Q: What does r2SCAN give for La2PdCu3As4 (lanthanum palladium copper arsenide) (space group #21)?
A: The c-axis lattice parameter is 9.828 angstrom.

Task: estimate the r2SCAN result for intermetallic Ta6WMo(100) surface (space group #139) (9.1-Å-thick slab).
Answer: near-Fermi-level density of states (DOS, window half-width ≈ 0.2 eV) 0.893 states/eV per atom

Task: estimate the LDA result for a (11-20)-oriented surface of PbSnO3 (lead tin oxide) (space group #148) (8.2-Å-thick slab).
Answer: calculated minimum direct band gap 2.637 eV
When bulk PbSnO3 (Fd-3m) is measured, the band gap is 2.8 eV (powder, UV-vis diffuse reflectance).

Task: estimate the r2SCAN result for a neutral Ga vacancy defect in CsGaH4 (cesium gallium hydride) (space group #62) (cell size N_atoms = 48).
Answer: total spin magnetic moment of the cell 1 Bohr magnetons and largest on-site spin moment 0.015 Bohr magnetons

Task: estimate the PBEsol result for intermetallic Cs3Rb2AuBi2(10-10) surface (space group #166) (9.1-Å-thick slab).
Answer: work function 2.05 eV

Q: What does PET-OMat-S (machine-learned potential) give for intermetallic Co4Ni3 (space group #176)?
A: The cell volume per atom is 10.8 Å³ per atom.

Q: What does EAM (force field) give for Co5NiCu10 (space group Amm2)?
A: The G_Hill is 60.72 GPa, the Hill Young's modulus EH is 157.4 GPa, the highest Γ-point phonon frequency of the simulation cell is 295.9 1/cm, the ΔH_mix relative to Ni3Cu5 (Fmmm) and Co3Cu5 (Fmmm) is 0.165 meV atom⁻¹, the Voigt-Reuss-Hill Poisson ratio ν_VRH is 0.296 and the polycrystalline longitudinal sound velocity is 4.852 km/s.

Q: What does HISS give for Ti3S5Te (space group #156)?
A: The near-Fermi-level density of states (DOS, window half-width ≈ 0.4 eV) is 0.230 states/eV per atom.

Q: What does LDA give for a neutral Cu vacancy defect (site 2 of 2) in intermetallic AuCu6Ga (space group #187) (24-atom supercell, elemental reference states) (remark: doubtful: it includes the strain energy of another functional's geometry)?
A: The E_f is 1.06 eV.

Q: What does HSE06 give for Si-site Ge in Sc6PdSi2 (scandium palladium silicide) (space group #157) (substitution level 1/6) (remark: doubtful: the cells may differ in a second way, such as a distortion that only some of them made, so their differences needn't come from the stated change)?
A: The near-Fermi-level density of states (DOS, window half-width ≈ 0.4 eV) is 0.758 states/eV per atom.

Q: What does MACE-MPA-0 (machine-learned potential) give for RbLi2SbBr6 (space group #148)?
A: The cell volume per atom is 36.2 Å³ per atom.

Q: What does r2SCAN give for Al-site Ti in BiAlO3 (bismuth aluminum oxide) (space group #99) (substitution level 1/8) (remark: doubtful: the moment doesn't fit the electron count, so bands are partly filled on this k-mesh)?
A: The total spin magnetic moment of the cell is 0.741 Bohr magnetons and the largest on-site spin moment is 0.491 Bohr magnetons.

Q: What does HSE06 give for intermetallic Ti3RhCo2Ir6 (space group #10)?
A: The near-Fermi-level density of states (DOS, window half-width ≈ 0.4 eV) is 0.524 states/eV per atom.

Task: estimate the PET-OMat-S (machine-learned potential) result for Mo-site Mn (15-fold site) in intermetallic Mo4Ni3 (space group #65) (substitution level 1/16).
Answer: substitution energy E_sub 0.20 eV

Task: estimate the PBEsol result for Hg-site Bi in AgCuHgSiSe4 (space group #82) (substitution level 1/4).
Answer: substitution energy E_sub 0.72 eV

Task: estimate the PBEsol result for intermetallic Ti2Co2Pd(100) surface (space group #127) (13.5-Å-thick slab).
Answer: work function 4.04 eV

Task: estimate the r2SCAN result for Co2NiTe6 (space group P-31m) (remark: doubtful: it includes the strain energy of another functional's geometry).
Answer: ΔHf -0.19 eV/atom

Q: What does r2SCAN give for a neutral P vacancy defect (site 4 of 4) in In6AlP7 (indium aluminum phosphide) (space group #8) (cell size N_atoms = 28)?
A: The avg. 1NN radial relaxation around the defect (+ outward, − inward) is -0.134 angstrom and the largest displacement of a host atom is 0.458 angstrom.

Q: What does r2SCAN+SOC give for C-site N (next to 3 Ta and 3 Ti) in TaTi2C3 (tantalum titanium carbide) (space group #164) (substitution level 1/12)?
A: The substitution energy E_sub is -1.38 eV.

Task: estimate the r2SCAN result for Cr-site Ni (next to 8 Cr) in intermetallic V3Cr5 (space group #229) (substitution level 1/20).
Answer: substitution energy E_sub 0.46 eV

Q: What does WC give for a (010)-oriented surface of BaFeN3 (barium iron nitride) (space group #12) (4.4-Å-thick slab)?
A: The total magnetic moment per atom is 0.04 μB per atom.

Q: What does PBEsol give for a neutral Y vacancy defect in intermetallic Y3In4 (space group #148) (cell size N_atoms = 28)?
A: The near-Fermi-level density of states (DOS, window half-width ≈ 0.4 eV) is 0.615 states/eV per atom.

Q: What does RS-DDH give for Gd-site Bi in hexagonal Gd2O3 (substitution level 1/12)?
A: The calculated widest gap in the density of states around EF is 4.991 eV, the calculated gap between the highest occupied and lowest unoccupied levels is 4.991 eV, the total spin magnetic moment of the cell is 77 Bohr magnetons and the largest on-site spin moment is 6.920 Bohr magnetons.
Measurements on undoped Gd2O3 (cubic, Ia-3) find a band gap of 5.4 eV.

Task: estimate the HSE06 result for Pd-site Au in intermetallic PdCu4 (space group #12) (substitution level 1/6).
Answer: near-Fermi-level density of states (DOS, window half-width ≈ 0.4 eV) 0.236 states/eV per atom